compound; space group; system; method; remark; result; lab value
Ga2PtZn; P-3m1; -; PBEsol; -; "density of states within about 0.2 eV of the Fermi level 0.461 states/eV per atom; mean Fermi velocity 8.266 10⁵ m/s"; -
Ir2Ru; Amm2; with the lattice vectors of RuCo2; MS2; doubtful: it relaxed to a cell whose proportions differ from the given one's by over 8%; density of states within about 0.2 eV of the Fermi level 0.797 states/eV per atom; -
Ti2Nb2CN3; I4/mmm; -; LDA; -; density of states within about 0.2 eV of the Fermi level 0.407 states/eV per atom; -
tetragonal Mo2N; -; -; PBE; -; density of states within about 0.2 eV of the Fermi level 0.691 states/eV per atom; -
NbWS4; Cm; +1.2% biaxial strain in the (100) plane; r2SCAN+rVV10; -; density of states within about 0.2 eV of the Fermi level 0.397 states/eV per atom; -
cubic O3RuSr; Pm-3m; -; PBEsol; not the ground state; "density of states within about 0.2 eV of the Fermi level 0.598 states/eV per atom; spin polarisation near the Fermi level 9.89 %"; -
CaOsS3; Pm-3m; -; TPSS; -; "density of states within about 0.2 eV of the Fermi level 0.789 states/eV per atom; spin polarisation near the Fermi level 7.56 %; largest spin moment on one atom 1.390 μB"; -
Hf4PtSi3; Pm; +4.5% biaxial strain in the (001) plane, other dimensions held; PBE; -; "density of states within about 0.2 eV of the Fermi level 0.624 states/eV per atom; energy relative to the unstrained cell 71.79 meV/atom; mean in-plane stress, positive in tension 12.86 GPa"; -
CuPd2AuSn2; P-3m1; at 5 GPa; PBE; -; density of states within about 0.2 eV of the Fermi level 0.267 states/eV per atom; -
Co6MoTi; P-6m2; biaxially strained by +1.2% in the (0001) plane; PBEsol; -; "density of states within about 0.2 eV of the Fermi level 0.967 states/eV per atom; energy relative to the unstrained cell 5.473 meV/atom; mean in-plane stress, positive in tension 6.331 GPa"; -
Hf3TiN4; Pm-3m; on the lattice of Hf3ZrN4; r²SCAN; -; density of states within about 0.2 eV of the Fermi level 0.384 states/eV per atom; -
β-Co; -; -; r²SCAN; -; "density of states within about 0.2 eV of the Fermi level 0.642 states/eV per atom; mean Fermi velocity 5.473 10⁵ m/s; spin polarisation near the Fermi level -59.95 %; shear modulus (Hill average) 105.8 GPa; Young's modulus (Hill average) 271.7 GPa; elastic constant C11 282.6 GPa"; "Young's modulus = 199.7 GPa (β (fcc), 298 K), C11 = 225 GPa (298 K); Co (P63/mmc): shear modulus = 75 GPa"
Ag3Sn2Zn3; Pmm2; shear strain of +3.38% between the [010] and [001] directions; PBE; -; "density of states within about 0.2 eV of the Fermi level 0.326 states/eV per atom; energy relative to the unstrained cell -0.094 meV/atom; shear stress 0.041 GPa"; -
Co3Ge2SiTi3; P-62m; biaxially strained by -3% in the (0001) plane; PBEsol; -; "density of states within about 0.2 eV of the Fermi level 0.648 states/eV per atom; largest spin moment on one atom 0.000 μB; mean in-plane stress, positive in tension -9.809 GPa"; -
MgSe2; I4/mmm; -; PBE+D3(BJ); -; "density of states within about 0.2 eV of the Fermi level 0.374 states/eV per atom; mean Fermi velocity 4.407 10⁵ m/s"; -
CaNbO6Sc2; R32; at 6 gigapascals; PBE; -; density of states within about 0.2 eV of the Fermi level 0.447 states/eV per atom; -
NbSi2Ti; Immm; -; optB88-vdW; -; "density of states within about 0.2 eV of the Fermi level 0.480 states/eV per atom; mean Fermi velocity 5.279 10⁵ m/s"; -
Cu3Au-type Pt3Sn; -; at 5 gigapascals; PBEsol; -; "density of states within about 0.2 eV of the Fermi level 0.296 states/eV per atom; mean Fermi velocity 3.170 10⁵ m/s"; -
Hg2STe; R-3m; at 3 gigapascals; PBE; -; "density of states within about 0.2 eV of the Fermi level 0.502 states/eV per atom; mean Fermi velocity 6.216 10⁵ m/s"; -
CoMnS2; R-3m; -2% uniaxial deformation along [0001]; LDA; -; "density of states within about 0.2 eV of the Fermi level 0.781 states/eV per atom; mean Fermi velocity 3.047 10⁵ m/s; spin polarisation near the Fermi level -42.11 %; largest spin moment on one atom 3.609 μB"; -
C2SiSn3; P3m1; -; r²SCAN; doubtful; density of states within about 0.2 eV of the Fermi level 0.259 states/eV per atom; -
Li2Y; Fd-3m; -; PBEsol; -; density of states within about 0.2 eV of the Fermi level 0.898 states/eV per atom; -
NTc; P63/mmc; biaxially strained by +2.4% in the (0001) plane; SCAN; -; "density of states within about 0.2 eV of the Fermi level 0.669 states/eV per atom; mean Fermi velocity 5.330 10⁵ m/s"; -
cubic CaMoO3; -; with the lattice vectors of SrMoO3; WC; -; density of states within about 0.2 eV of the Fermi level 0.362 states/eV per atom; -
Al4IrPt3; R3; -; PBE; -; density of states within about 0.2 eV of the Fermi level 0.450 states/eV per atom; -
S3SeVZr; P3m1; -; LDA; doubtful; "density of states within about 0.2 eV of the Fermi level 0.320 states/eV per atom; spin polarisation near the Fermi level 59.42 %"; -
Ti2CoCu; P4/mmm; +0.5% biaxial strain in the (100) plane; PBEsol; -; "density of states within about 0.2 eV of the Fermi level 1.267 states/eV per atom; mean Fermi velocity 2.385 10⁵ m/s; spin polarisation near the Fermi level 0.74 %; energy relative to the unstrained cell 0.126 meV/atom; mean in-plane stress, positive in tension 0.451 GPa"; -
BiSbS3; Immm; at 4 GPa; r²SCAN; -; density of states within about 0.2 eV of the Fermi level 0.281 states/eV per atom; -
Al2CuRu; P4/mmm; -; LDA; -; "density of states within about 0.2 eV of the Fermi level 0.368 states/eV per atom; mean Fermi velocity 6.425 10⁵ m/s"; -
Li4Mg; C2/m; -; rSCAN; -; density of states within about 0.2 eV of the Fermi level 0.466 states/eV per atom; -
CsCl-type AgLa; -; -; PBE; -; "density of states within about 0.2 eV of the Fermi level 1.083 states/eV per atom; mean Fermi velocity 4.472 10⁵ m/s; shear modulus (Hill average) 12.62 GPa; Young's modulus (Hill average) 34.94 GPa; elastic constant C11 57.64 GPa; elastic constant C12 47.06 GPa"; C11 = 60.3 GPa (270 K, elastic constant measurement), C12 = 43.2 GPa (270 K, elastic constant measurement)
NiSi2Ta; Pmn21; with the lattice vectors of HfNiSi2; LDA (VWN); doubtful: a control may not isolate what it is meant to, or may not be quite as described; density of states within about 0.2 eV of the Fermi level 0.518 states/eV per atom; -